{"formula": "sodium yttrium sulfide (NaYS₂)", "sg": "R3̄m", "measured": "NaYS2 (R-3m): band gap = 4.01 eV (doped, band edge in photoluminescence excitation)", "xc": "GLLB-SC", "calculated electronic band gap [eV]": 4.41}
{"formula": "indium niobium carbide InNbC₂", "sg": "P6₃mc", "case": "-4.5% (0001) biaxial strain", "xc": "DFT (PBEsol)", "strain perpendicular to the (0001) plane [%]": 4.676}
{"formula": "alpha-tin monoxide", "sg": "P4/nmm", "case": "+1.5% (001) biaxial strain", "measured": "unstrained SnO (P4/nmm): volume = 17.46 Å³/atom (diffraction)", "xc": "DFT-LDA", "volume per atom [Å³/atom]": 17.0}
{"formula": "galena (lead sulfide)", "case": "+1.5% (001) biaxial strain", "measured": "unstrained PbS (Fm-3m): volume = 26.06 Å³/atom (250 K, diffraction)", "xc": "MACE-MPA-0 (machine-learned potential)", "volume per atom [Å³/atom]": 27.9}
{"formula": "B1 magnesium oxide", "measured": "shear modulus = 130 GPa, Young's modulus = 310 GPa (at room temperature, on a single crystal), C11 = 296.8 GPa (single crystal, Brillouin light scattering), C12 = 92 GPa (single crystal), C44 = 155 GPa (cubic, single crystal, 298 K)", "xc": "TPSS", "modulus of rigidity (Hill average) [GPa]": 125.8, "E_VRH [GPa]": 298.2, "c11 [GPa]": 292.9, "c12 [GPa]": 90.26, "c44 [GPa]": 145.4}
{"formula": "titanium palladium germanide TiPdGe", "sg": "P6̄2m", "case": "-1% (0001) biaxial strain", "xc": "DFT (PBE)", "average DOS within approximately ±0.2 eV of the Fermi level [states/eV per atom]": 0.533, "strain energy [meV atom⁻¹]": 1.967, "direction-averaged in-plane stress σip (positive for tension) [GPa]": -1.831}
{"formula": "kotoite (B₂Mg₃O₆)", "case": "-1.5% (010) biaxial strain", "xc": "PET-MAD-S 1.6 (machine-learned potential)", "strain energy [meV atom⁻¹]": 4.379, "direction-averaged in-plane stress σip (positive for tension) [GPa]": -5.146}
{"formula": "ScB3N4", "sg": "P3m1", "xc": "PET-MAD-S 1.6 (machine-learned potential)", "heat of formation [eV atom⁻¹]": -0.86}
{"formula": "Pt4S3Se5", "sg": "P3m1", "case": "P3m1 order with 12% unlike pairs", "xc": "r²SCAN+D3(BJ)", "heat of formation [eV atom⁻¹]": -0.46}
{"formula": "iridium cobalt nickel silicide IrCoNiSi₆", "sg": "I4mm", "case": "under an applied pressure of 6 GPa", "xc": "DFT (PBE)", "cell length a [Å]": 3.811, "cell parameter along the c axis [Å]": 16.65, "D_calc [g/cc]": 6.569, "average nearest-neighbor distance [Å]": 2.325, "minimum first-shell distance around Ir [Å]": 2.426, "longest Ir–X distance (X = first-shell neighbor) [Å]": 2.457}
{"formula": "Zr4Ru2N", "sg": "Fd-3m", "case": "at 4 GPa", "measured": "Zr4Ru2N (Fd-3m) at ambient pressure: a = 12.3 Å (powder, X-ray diffraction)", "xc": "DFT (PBEsol)", "cell length a [Å]": 12.18, "D_calc [g/cc]": 8.542, "average nearest-neighbor distance [Å]": 2.439, "minimum first-shell distance around Ru [Å]": 2.662, "longest Ru–X distance (X = first-shell neighbor) [Å]": 3.164, "change in cell volume [%]": -1.986}
{"formula": "Ga2CS", "sg": "P3m1", "xc": "DFT-LDA", "static dielectric constant κ": 12.5}
{"formula": "Nb3Al3C5", "sg": "P63/mmc", "xc": "SevenNet-0 (machine-learned potential)", "remark": "without LO-TO splitting", "highest phonon wavenumber at q = 0 (without LO–TO splitting) [cm⁻¹]": 770}
{"formula": "silicon diselenide (SiSe₂)", "sg": "I4̄2d", "case": "lattice fixed to that of SiS₂", "xc": "DFT (PBEsol)", "remark": "doubtful", "static dielectric constant κ": 10.8}
{"formula": "intermetallic WMoRu₆", "sg": "P6̄m2", "xc": "DFT (PBEsol)", "volume per atom [Å³/atom]": 13.8}
{"formula": "Pt5S7Se3", "sg": "P3m1", "case": "P3m1 order with 30% unlike pairs", "xc": "rev-vdW-DF2", "D_calc [g/cc]": 8.456, "average nearest-neighbor distance [Å]": 2.439, "cell length a [Å]": 3.643, "cell parameter along the c axis [Å]": 24.55}